compound  space group  case  theory  remark  result  measured
W2MoVS8  Pmm2, orthorhombic  -  PBE+D3(BJ)  -  density of states within about 0.4 eV of the Fermi level 0.237 states/eV per atom  -
L11 NiCu  R-3m  -  r²SCAN  -  theoretical band gap 0.00 eV  -
LiCu4BiO4  C2, monoclinic  -  PBEsol  -  lattice constant a 7.855 Å; lattice constant b 7.997 Å; lattice constant c 5.563 Å; density 6.716 g/cm³; mean distance to the nearest neighbour 1.884 Å; β of the conventional cell 130.9 °  -
rhombohedral graphite (carbon)  -  started as C2/m  PET-OMat-S (machine-learned potential)  doubtful: it includes the strain energy of another functional's geometry  energy relative to the P63/mmc structure -0.46 meV/atom  -
Mo2WN3  Cmc21  -  PBEsol  -  density of states within about 0.4 eV of the Fermi level 0.450 states/eV per atom  -
O3-NaRhO2  R-3m, rhombohedral  +3% biaxial strain in the (0001) plane  HSE06@PBE  -  theoretical smallest direct gap 3.220 eV  unstrained NaRhO2 (R-3m): band gap 1.8 eV (298 K, UV-vis diffuse reflectance)
ZrSeTe  -  two-dimensional structure  r²SCAN  -  electron affinity 4.90 eV  -
yttrium tantalate (YTaO4)  Pmma, orthorhombic  -  HSE06  doubtful: it includes the strain energy of another functional's geometry  energy relative to the Pmn21 order 174.7 meV/atom  -
PdAs  Cmc21, orthorhombic  -  r²SCAN  -  density of states within about 0.4 eV of the Fermi level 0.398 states/eV per atom  -
MgCd2  Fd-3m, cubic  -  LDA  -  density of states within about 0.2 eV of the Fermi level 0.259 states/eV per atom  -
HfW2NbC4  Pmm2, orthorhombic  -  MACE-MPA-0 (machine-learned potential)  without LO-TO splitting  top optical phonon 615 cm⁻¹  -
Sn2GeSiO8  Pmmm, orthorhombic  +2% biaxial strain in the (100) plane  PBE  -  hole mass (harmonic mean over directions) 1.704 m_e; energy relative to the unstrained cell 6.798 meV/atom; mean in-plane stress, positive in tension 5.120 GPa  -
TaVSe5  Pm, monoclinic  -  PBE  doubtful  hole mass (harmonic mean over directions) 2.451 m_e  -
LiFeS2  C2/m, monoclinic  +3% biaxial strain in the (001) plane  PBEsol  doubtful  density of states within about 0.4 eV of the Fermi level 0.722 states/eV per atom; energy relative to the unstrained cell 15.91 meV/atom  -
AgP2VSe6  C2, monoclinic  -  PBE+D3(BJ)  -  energy of formation -0.23 eV per atom  -
nickel monosilicide (NiSi)  Pmmn, orthorhombic  +1.2% uniaxial strain along [010]  PW91  -  theoretical band gap 0.00 eV  unstrained NiSi (Pnma): band gap 0 eV (a metal, no gap)